[HSE06] V₂O₅H₃ [Cm, monoclinic]: computed least direct gap = 2.41 eV
[HSE06] barium zinc fluoride [Cmc2₁, orthorhombic]: computed least direct gap = 7.14 eV
[HSE06] La2ZnSnO6 [P21/c]: computed least direct gap = 4.74 eV, density = 7.07 g/cm³, energy above competing phases = 35 meV/atom
[PBE0] thortveitite-type indium germanate: computed least direct gap = 4.62 eV, computed band gap with spin-orbit coupling = 4.62 eV, density = 5.68 g/cm³, energy above competing phases = -27 meV/atom [experiment: band gap 4.43 eV]
[HSE06+D3] In₂ZnGeN₄ [I4̄2m, tetragonal]: computed least direct gap = 1.69 eV, computed band gap with spin-orbit coupling = 1.69 eV, density = 6.76 g/cm³, energy above competing phases = 50 meV/atom
[HSE06] BaGeTeO₆ [P312, trigonal]: computed least direct gap = 5.19 eV
[HSE06+D3] HfSe₂IBr [C2, monoclinic]: computed least direct gap = 1.98 eV, computed band gap with spin-orbit coupling = 1.80 eV, density = 6.39 g/cm³, energy above competing phases = 28 meV/atom
[HSE06] HgNa₂F₄ [I4₁/amd, tetragonal]: computed least direct gap = 4.59 eV
[r2SCAN0] BiF3 [P321], no spin: computed least direct gap = 7.97 eV, density = 8.73 g/cm³ [experiment: BiF3 (cubic, Fm-3m): density 8.3 g/cm³ (298 K)]
[HSE06] ZnCd₂Hg₂Te₅ [I4̄m2, tetragonal]: computed least direct gap = 0.88 eV, computed band gap with spin-orbit coupling = 0.58 eV
[r²SCAN] ZnBeGe2N4 [Pc]: computed least direct gap = 3.06 eV
[HSEsol] ZrLu₂O₅ [Cmcm, orthorhombic]: computed least direct gap = 5.86 eV, density = 7.38 g/cm³, energy above competing phases = 37 meV/atom
[HSE06] Sc2GeTe4 [C2/m]: computed least direct gap = 1.27 eV, computed band gap with spin-orbit coupling = 0.69 eV
[HSE06] alpha-bismuth niobate: computed least direct gap = 4.47 eV, computed band gap with spin-orbit coupling = 4.10 eV [experiment: optical gap 3.08 eV (at an unstated temperature, by diffuse reflectance, on a polycrystal); BiNbO4 (P-1): optical gap 3.36 eV (at an unstated temperature, by diffuse reflectance, on a polycrystal)]
[r2SCAN+rVV10] Sc₂Se₂O₁₀Te [P2₁/c, monoclinic]: computed least direct gap = 4.32 eV
[HSE06] CaTe₂O₅ [P2₁/c, monoclinic]: computed least direct gap = 4.96 eV, computed band gap with spin-orbit coupling = 4.84 eV, density = 4.45 g/cm³, energy above competing phases = -19 meV/atom
[HSE06] AlHg₂CuS₄ [I4̄, tetragonal]: computed least direct gap = 1.38 eV, computed band gap with spin-orbit coupling = 1.37 eV, density = 5.86 g/cm³, energy above competing phases = 7 meV/atom
[HSE06] Sb₂TeSe₂ [R3̄m, rhombohedral]: computed least direct gap = 0.57 eV
[HSE06] Cu₂Ba₄O₇ [Cmmm, orthorhombic]: computed least direct gap = 2.09 eV, computed band gap with spin-orbit coupling = 1.99 eV
[r²SCAN] barium calcium carbonate [P2₁/m, monoclinic]: computed least direct gap = 5.44 eV
[HSE06] SnCdNa₂S₄ [I4̄, tetragonal]: computed least direct gap = 3.02 eV, computed band gap with spin-orbit coupling = 3.02 eV
[HSE06] SrWO4 [P21/c]: computed least direct gap = 5.44 eV
[HSE06] SrCa(CO3)2 [Pmc21]: computed least direct gap = 6.85 eV, computed band gap with spin-orbit coupling = 6.78 eV
[HSE06] calcite-type cadmium carbonate: computed least direct gap = 5.62 eV, computed band gap with spin-orbit coupling = 4.74 eV
[HSE06] Sn₃Ba₂S₈ [Pc, monoclinic]: computed least direct gap = 2.81 eV, computed band gap with spin-orbit coupling = 2.81 eV, density = 3.70 g/cm³, energy above competing phases = 52 meV/atom
[HSE06] HgCu₂GeTe₂Se₂ [C2, monoclinic]: computed least direct gap = 0.42 eV, computed band gap with spin-orbit coupling = 0.31 eV
[HSE06] magnesium silicide [Fm3̄m, cubic]: computed least direct gap = 2.57 eV [experiment: smallest direct gap 2.1 eV (fluorite, Γ15 to Γ1 transition, from optical spectra)]
[HSE06] GaCu₂BS₄ [I4̄, tetragonal]: computed least direct gap = 3.10 eV, computed band gap with spin-orbit coupling = 3.10 eV, density = 4.23 g/cm³, energy above competing phases = 9 meV/atom
[HSE06] Ti₃CaBa₂O₉ [P4/mmm, tetragonal]: computed least direct gap = 3.50 eV, computed band gap with spin-orbit coupling = 3.25 eV
[HSE06] gallium monoxide [P6₃/mmc, hexagonal], spin polarization neglected: computed least direct gap = 2.78 eV, density = 5.17 g/cm³
[HSE06] monoclinic copper germanium sulfide [Cc, monoclinic]: computed least direct gap = 1.35 eV, computed band gap with spin-orbit coupling = 1.34 eV, density = 4.39 g/cm³, energy above competing phases = -27 meV/atom [experiment: band gap 1.59 eV (exciton photoluminescence), density 4.36 g/cm³]
[r²SCAN] Mg₅CuO₆ [C2/m, monoclinic]: computed least direct gap = 1.06 eV